DFT results

crystal	symmetry	system	functional	calculated bandgap [eV]	experimental value
CsCd4Bi3	P4/mmm	-	r2SCAN	0.00	-
SbInO3	Pnma	-	DSH	3.29	-
Zr2SnS4Te2	Cm	-	HSE06	0.00	-
Pb2CSn	Ama2	ε_biax = +1% in the (001) plane	PBEsol	0.00	-
AgAuZnSiS4	I-4	-1% biaxial strain in the (001) plane	HSE06	1.97	-
palladium ditelluride	P-3m1	+3% biaxial strain parallel to (10-10), zero out-of-plane strain	LDA	0.00	unstrained PdTe2 (P-3m1): band gap = 0 eV (a metal, no gap)
Ba2Sr2SiGeS8	Pm	-	MS1	3.25	-
LiZrCoPb	P4/nmm	-	HSE06	0.00	-
sulfur(VI) oxide	P-421c	external pressure of 2 GPa	HSE06+D3(BJ)	7.66	-
TiNbV2N4	P4/mmm	ε_biax = +1% in the (110) plane	MVS	0.00	-
Li2CdSiS2Te2	C2	on the lattice of Li2ZnSiS2Te2	r2SCAN	2.41	-
BaSc2S4O12	P-1	-	HSEsol	5.11	-